Crystal	Symmetry	System	experimental value	Method	Calculated band gap [eV]
trigonal As2 Se3	P-3m1	sheet, 3 monolayers	bulk As2 Se3 (P21/c): band gap = 1.99 eV (single crystal, 10 K, electroabsorption)	r2SCAN+D3(BJ)	0.77
Ag2ZnCoTeO6	C2	-	-	r2SCAN+rVV10	0.62
LaAg2Zn	R-3m	(11-20) surface, 4.6 Å film	-	HSE12+SOC	0.00
(110)-oriented tetragonal Ag1 Al5 Ti4 surface	P4/mmm	8.0 Å thin film	-	PBEsol	0.00